According to PET-OMat-S (machine-learned potential), trigonal ordered Sn₀.₁₂₅Si₀.₃₇₅Ge₀.₅ (P3m1) (ε_biax = -0.5% in the (112̄0) plane) has a volume of 24 Å³/atom. At the PET-OMAD-S (machine-learned potential) level, Ir2GeSi (Pmn21) (-1% uniaxial strain along [100]) shows a volume of 15 Å³/atom. At the GFN1-xTB (tight binding) level, In2Al3P2As3 (R3m) (at 8 GPa) shows a volume of 21 Å³/atom. At the DFT (r2SCAN) level, orthorhombic Ti₃WSi₄ (Pmm2) (uniaxial strain ε = -1.5% along [001]) shows a volume of 15 Å³/atom. At the DFT (r2SCAN) level, cubic cobalt monosilicide (CoSi) (Fm3̄m) shows a volume of 12 Å³/atom. According to DFT (LDA), trigonal Ti₂Se₂STe (P3m1) (at p = 2 GPa) has a volume of 20 Å³/atom. According to PET-OMat-S (machine-learned potential), orthorhombic titania (TiO₂) (Pnma) (ε_biax = +3% in the (001) plane) has a volume of 17 Å³/atom. Measurements on unstrained TiO2 (P42/mnm) find a volume of 10.39 Å³/atom (diffraction). At the MACE-MPA-0 (machine-learned potential) level, tetragonal LaLiP₂O₇ (I4̄m2) shows a volume of 11 Å³/atom. According to PET-OMAD-S (machine-learned potential), tetragonal AlScIn₂O₆ (P4/mmm) has a volume of 11 Å³/atom. According to DFT (PBEsol), hexagonal CuNa₂LiSe₂ (P6̄m2) (ε_biax = -0.5% in the (0001) plane) has a volume of 20 Å³/atom. According to DFT (r2SCAN), chalcopyrite magnesium silicon nitride (uniaxial strain ε = +1.6% along [001]) has a volume of 11 Å³/atom. According to optB88-vdW, rhombohedral Bi₂MnTe₄ (R3̄m) has a volume of 33 Å³/atom. In the lab, it shows a volume of 31.69 Å³/atom (diffraction). According to DFT (PBEsol), Pb3Ge2Te5 (R-3m) has a volume of 30 Å³/atom. At the SevenNet-0 (machine-learned potential) level, orthorhombic CdCaSbI (Pmm2) (at p = 1 GPa) shows a volume of 40 Å³/atom. At the EAM (force field) level, Co2Al5 (P63/mmc) (remark: doubtful: it relaxed to a cell whose proportions differ from the given one's by over 8%) shows a volume of 16 Å³/atom. In experiments on Co2Al5 (P63/mmc), the volume is 13.67 Å³/atom (diffraction). According to WC, ZnS (P42/mnm) has a volume of 21 Å³/atom. When ZnS (8-layer polytype, P63mc) is measured, the volume is 19.71 Å³/atom (diffraction). At the SevenNet-l3i5 (machine-learned potential) level, B2AlSb3 (Imm2) shows a volume of 22 Å³/atom. At the r2SCAN+rVV10 level, rhombohedral AsScSeTe₂ (R3m) shows a volume of 27 Å³/atom. At the DFT (PBE) level, Hf2Si4CGe5 (P3m1) shows a volume of 19 Å³/atom. According to rigid-ion Morse (force field), trigonal Ti₃Sr₂BaO₉ (P3̄m1) (ε_biax = +0.75% in the (0001) plane) has a volume of 12 Å³/atom. At the DFT (PBEsol) level, rhombohedral Ag₃AsSe₃ (R3c) shows a volume of 22 Å³/atom. Measurements on it find a volume of 23.06 Å³/atom (diffraction). At the PBE+D3(BJ) level, W3MoS8 (Imm2) shows a volume of 17 Å³/atom. According to DFT (PBEsol), cubic Na₃AsSe₃ (P2₁3) (ε_biax = -2.4% in the (001) plane) has a volume of 24 Å³/atom. According to DFT (PBE), orthorhombic TaZr₂HfSi₄ (Pmmm) (at p = 4.5 GPa) has a volume of 17 Å³/atom. At the DFT (PBEsol) level, CaIrO3-type sodium magnesium trifluoride (initial space group Cmc21) shows a volume of 11 Å³/atom. When NaMgF3 (Pnma) is measured, the volume is 11.27 Å³/atom (275 K, diffraction). According to DFT (r2SCAN), YCl3 (P63/m) has a volume of 24 Å³/atom. In experiments on YCl3 (C2/m), the volume is 31.05 Å³/atom (diffraction). At the r2SCAN+D3(BJ) level, trigonal ordered In₀.₅Al₀.₅P (P3m1) shows a volume of 23 Å³/atom. According to DFT (PBE), orthorhombic ordered K₀.₆Na₀.₄Cl (Immm) (uniaxial strain ε = +1% along [010]) has a volume of 29 Å³/atom. According to PBE+U, InFeO3 (Pm-3m) (remark: doubtful) has a volume of 12 Å³/atom. In experiments on InFeO3 (P63/mmc), the volume is 11.67 Å³/atom (296 K, diffraction). According to DFT (PBEsol), rhombohedral FeCo (R3̄m) has a volume of 11 Å³/atom. In the lab, FeCo (Pm-3m) shows a volume of 11.66 Å³/atom (diffraction). At the DFT (PBEsol) level, monoclinic Ru₃OsSb₈ (C2/m) shows a volume of 21 Å³/atom. According to SevenNet-0 (machine-learned potential), monoclinic Bi₂OsFeI₂ (P2/m) has a volume of 27 Å³/atom.